Computed values

compound & symmetry & functional & atomic volume [Å³ per atom] & experimental value \\
\hline
Al$_3$Ga$_3$P$_2$As$_3$Sb & #8 & DFT (r2SCAN) & 22.9 & - \\
sodium phosphide & #71 & revPBE+D3 & 20.9 & Na3P (P63/mmc): volume 23.32 Å³/atom (165 K, diffraction) \\
TaNb3N4O4 & P1 & DFT-PBEsol & 10.6 & - \\
MnP-type PdGe & Pnma & DFT-PBEsol & 15.8 & volume 15.75 Å³/atom (diffraction) \\
tetragonal barium tungstate & - & DFT-PBE & 17.6 & - \\
Pb3C2Ge & P3m1 & MACE-MPA-0 (machine-learned potential) & 22.6 & - \\
Yb$_4$S$_3$O & #221 & MACE-MPA-0 (machine-learned potential) & 20.4 & - \\
platinum nickel silicide PtNiSi$_2$ & #99 & PET-OMat-S (machine-learned potential) & 13.3 & - \\
Mn-Co-Pd-Ni compound MnCo$_2$Pd$_3$Ni$_6$ & #6 & PET-OMat-S (machine-learned potential) & 12.3 & - \\
CsSrBr3 & Pnma & PET-OMat-S (machine-learned potential) & 42.4 & - \\
Al-Cu compound Al$_2$Cu & #63 & EAM (force field) & 13.6 & Al2Cu (I4/mcm): volume 14.96 Å³/atom (diffraction) \\
copper manganese tin sulfide & #42 & MACE-MPA-0 (machine-learned potential) & 20.6 & - \\
L12 AgPt3 & Pm-3m & EAM (force field) & 15.1 & volume 14.83 Å³/atom (diffraction) \\
ilmenite cadmium metastannate & - & DFT-PBEsol & 13.1 & - \\
lanthanum yttrium oxide & #156 & MACE-MPA-0 (machine-learned potential) & 15.3 & - \\
CuPt-ordered InGaP$_2$ & #160 & SevenNet-l3i5 (machine-learned potential) & 23.6 & - \\